At the GGA-PBE level, tetragonal CuScO2 (copper scandium oxide) (P4/mmm) (remark: doubtful: it includes the strain energy of another functional's geometry) shows a formation energy of -1.79 eV per atom.
At the DFT-LDA level, monoclinic Al3GaIn2Sb6 (Cm) (remark: doubtful: it includes the strain energy of another functional's geometry) shows a formation energy of -0.10 eV per atom.
According to GGA-PBE, ZnSnO3 (Cm) has a formation energy of -1.35 eV per atom.
According to GGA-PBEsol, monoclinic CdSnO3 (cadmium metastannate) (C2/m) has a formation energy of -1.42 eV per atom.
According to PET-OMat-S (machine-learned potential), Sn2NP (R-3m) has a formation energy of 0.35 eV per atom.
According to GGA-PBE, rhombohedral Mg6As3Bi (R-3m) (remark: doubtful: it includes the strain energy of another functional's geometry) has a formation energy of -0.25 eV per atom.
According to SevenNet-0 (machine-learned potential), orthorhombic ZrGe3O8 (Pmmm) has a formation energy of -2.00 eV per atom.
At the GGA-PBEsol level, rhombohedral ZnSnSeTe (R3m) shows a formation energy of -0.29 eV per atom.
According to GGA-PBEsol, monoclinic Al3Ga2InN6 (Cm) has a formation energy of -0.92 eV per atom.
At the GGA-PBEsol level, YBi2 (Cmce) shows a formation energy of -0.62 eV per atom.
According to DFT-LDA, monoclinic Nb4Hf3C3N4 (Cm) (remark: doubtful: it includes the strain energy of another functional's geometry) has a formation energy of -1.35 eV per atom.
According to PET-MAD-S 1.6 (machine-learned potential), InGa2B3As2P4 (P1) has a formation energy of -0.08 eV per atom.
According to PBE+D3(BJ), monoclinic Sb6S2Se3Te4 (Cm) has a formation energy of -0.21 eV per atom.
At the SevenNet-0 (machine-learned potential) level, trigonal GeGa2Sb2Se7 (P3m1) (remark: doubtful: it includes the strain energy of another functional's geometry) shows a formation energy of -0.31 eV per atom.
At the RPBE level, monoclinic BAlN2 (Cm) shows a formation energy of -0.82 eV per atom.
At the GGA-PBEsol level, Li4HgGeO4 (C2/m) shows a formation energy of -1.37 eV per atom.
According to r²SCAN, trigonal Al3CoIr4 (P3m1) (remark: doubtful: it includes the strain energy of another functional's geometry) has a formation energy of -0.45 eV per atom.
According to MACE-MPA-0 (machine-learned potential), orthorhombic GeIn2S2Te2 (Imm2) has a formation energy of -0.20 eV per atom.
At the GGA-PBEsol level, Ir2GeSi (Pmn21) shows a formation energy of -0.51 eV per atom.
At the MACE-MPA-0 (machine-learned potential) level, NdNiAuSi3 (P-6m2) shows a formation energy of -0.40 eV per atom.
At the r²SCAN level, cubic NaS (sodium disulfide) (F-43m) (remark: doubtful: it includes the strain energy of another functional's geometry) shows a formation energy of -0.17 eV per atom. Experimentally, Na2S2 (P-62m) has a formation enthalpy of -94.9 kcal/mol (298 K).
According to PBE+D3(BJ), Ga3AlP2Sb2 (I212121) (remark: doubtful: it includes the strain energy of another functional's geometry) has a formation energy of -0.21 eV per atom.
At the GGA-PBE level, an isolated sheet of As2Te3 (arsenic telluride) shows a formation energy of 0.00 eV per atom.
According to r²SCAN, monoclinic Zn2SSe (Cm) has a formation energy of -0.90 eV per atom.
At the r²SCAN level, cubic K2ReBr6 (Fm-3m) (remark: not the ground state; doubtful: it includes the strain energy of another functional's geometry) shows a formation energy of -1.30 eV per atom. In experiments on it, the formation enthalpy is -1036 kJ/mol (solution thermochemistry).
At the MACE-MPA-0 (machine-learned potential) level, Sn2Ge3C3 (P3m1) shows a formation energy of 0.60 eV per atom.
At the GGA-PBE level, tetragonal GaYSrO4 (I4mm) shows a formation energy of -2.66 eV per atom.
At the PET-OMat-S (machine-learned potential) level, monoclinic Y3Sc4N7 (Cm) shows a formation energy of -1.83 eV per atom.
At the optB88-vdW level, orthorhombic AlIn5As4P2 (Pmm2) shows a formation energy of -0.29 eV per atom.
According to MACE-MPA-0 (machine-learned potential), tetragonal TiZrHf2O8 (P-4m2) has a formation energy of -3.44 eV per atom.
According to GGA-PBEsol, orthorhombic Pb2Cs2Br3I3 (Pmmm) has a formation energy of -1.28 eV per atom.
At the GGA-PBEsol level, NaCl-type copper(I) chloride shows a formation energy of -0.26 eV per atom. In the lab, CuCl (F-43m) shows a formation enthalpy of -137.2 kJ/mol, or -0.711 eV/atom.